Simulation summary

Compound; Space group; Case; Theory; Remark; Result; experimental value
Ba2CuO3; Immm; yttrium substituting for barium, 25% Y; r²SCAN; -; density of states within about 0.4 eV of the Fermi level 0.252 states/eV per atom; -
Ca3Ni4In4; I-43m; (001) facet, 7.7 Å film; HSE; -; computed band gap 0.00 eV; -
AgZnCdTlS4; I-4; -; MACE-MPA-0 (machine-learned potential); -; "shear modulus (Hill average) 14.83 GPa; Young's modulus (Hill average) 40.44 GPa; highest zone-centre vibration of the computed cell 276.3 cm⁻¹; energy of mixing from AgCd2TlS4 and AgZn2TlS4 in the I-42m structure -1.925 meV/atom; Poisson's ratio (Hill average) 0.364; longitudinal speed of sound in a polycrystal 3.646 km/s"; -
Ca3Ag2Al9; C2/m; neutral calcium vacancy (12-fold site), 28-atom cell; MS-PBEl; -; density of states within about 0.4 eV of the Fermi level 0.275 states/eV per atom; -
zinc-blende ZnTe; -; (110) facet, 4.3 Å film; HSE06@PBE; -; computed band gap 3.20 eV; bulk ZnTe (F-43m): band gap = 2.26 eV
Ti6ZnBi; Pm-3; lead substituting for bismuth, 1 in 4; r²SCAN; -; substitution energy 0.10 eV; -
MnV2Co6Ge3; Immm; -; GGA-PBEsol; -; formation energy -0.28 eV per atom; -
Mg2CdZn2S5; I-4m2; -; r²SCAN; -; electron effective mass 0.23 electron masses; -
BeSnSb2; I-42d; (110) facet, 19.2 Å film; r2SCAN+D3(BJ); doubtful: it includes the strain energy of another functional's geometry; surface energy 0.83 J/m²; -
Sc6IrAs2; P-62m; (10-10) facet, 12.6 Å film; GGA-PBEsol; -; density of states within about 0.2 eV of the Fermi level 1.174 states/eV per atom; -
Au2Ag3; I4/mmm; cadmium substituting for silver (next to 8 Ag and 4 Au), 1 in 15; GGA-PBEsol; -; density of states within about 0.4 eV of the Fermi level 0.248 states/eV per atom; -
Fr6Ga8Sn; Cm; far pair; r²SCAN; -; "lattice constant a 9.204 Å; lattice constant b 16.81 Å; lattice constant c 14.41 Å; shortest distance between the two Sn atoms 4.821 Å"; -